DFT results

## rhombohedral ordered Hg0.5Zn0.5S (R3m)
HSE06 hybrid DFT results
calculated direct gap Eg^dir: 1.42 eV

## trigonal Bi4MgS7 (P-3m1)
HSE06 hybrid DFT results
calculated direct gap Eg^dir: 1.39 eV

## monoclinic Li2Ag4Te3 (P21/c)
r2SCAN+D4 results
calculated direct gap Eg^dir: 0.54 eV

## orthorhombic ScAl2N3 (Cmc21)
HSE06 hybrid DFT results
calculated direct gap Eg^dir: 4.19 eV

## Rb8Ge4Sb4O3S13I4 (P1)
HSE06 hybrid DFT results
calculated direct gap Eg^dir: 3.11 eV

## tetragonal ordered CdTe0.5Se0.5 (I-42d)
HSE06 hybrid DFT results
calculated direct gap Eg^dir: 1.46 eV

## cubic MgAgP (F-43m)
HSE06 hybrid DFT results
calculated direct gap Eg^dir: 0.74 eV

## triclinic Rb3As4OBr4Cl2F7 (P1)
r2SCAN meta-GGA results
calculated direct gap Eg^dir: 3.99 eV
calculated energy gap including spin-orbit interaction: 3.93 eV

## tetragonal divanadium pentoxide (P42/mbc)
HSE06 hybrid DFT results
calculated direct gap Eg^dir: 2.74 eV
measured: V2O5 (Pmmn): smallest direct gap 2.3 eV (powder, diffuse reflectance)

## hexagonal beryllium telluride (P63mc)
r2SCAN meta-GGA results
calculated direct gap Eg^dir: 3.39 eV
measured: BeTe (zinc blende, F-43m): smallest direct gap 4.1 eV (300 K, optical reflection)

## monoclinic NaGeNbO5 (P21/c)
HSE06 hybrid DFT results
calculated direct gap Eg^dir: 4.87 eV
calculated energy gap including spin-orbit interaction: 4.87 eV

## chalcopyrite CuBS2
HSE06 hybrid DFT results
calculated direct gap Eg^dir: 2.76 eV
measured: optical gap 3.61 eV (at an unstated temperature, by diffuse reflectance, on a powder)